First-principles data

The (001) surface plane of Cd3Li2GeTe4S2 (P1) was studied in r²SCAN, where its surface energy σ equals 0.3 J/m². Within r2SCAN+rVV10, Bi5AgTe2 (R-3m) is found to have a density ρ of 8.83 g/cm³, a decomposition energy ΔEd (compound minus competing phases) of 22 meV/atom, a cohesive energy per atom of 2.71 eV atom⁻¹ and a Fermi-level density of states of 0.058 per eV per atom. Within r2SCANh, Ti2Ba2NF9 (P2) is found to have a computed Eg (direct) of 4.51 eV and a density ρ of 4.67 g/cm³. CdSiO3 (P21/c) was studied in HSE, where its computed electronic band gap equals 4.5 eV. Experiment gives it a band gap of 5.1 eV (powder, 10 K, synchrotron UV-VUV luminescence excitation edge).